Computed values

orthorhombic ZnGeN2 in Pna21, (100) surface, 11.0 Å film / PBE+D3 / E_vac − E_VBM: 5.25 eV
Rb3NbO8 in I-42m, F substituting for O (site 1 of 2), 1 in 16 / HSE06@PBE / computed max. energy gap near EF: 3.087 eV / computed energy gap between occupied and unoccupied states: 1.916 eV / total magnetization of the cell: 1 Bohr magnetons / largest on-site spin moment: 0.210 Bohr magnetons
Ta₃SiGe₅ in C2 / MACE-MPA-0 (machine-learned potential) / volume per atom: 15.9 A^3/atom
cubic scandium mononitride / LDA / bulk modulus: 226 GPa [observed: bulk modulus 221 GPa (powder, synchrotron XRD in a diamond anvil cell to 53.9 GPa)]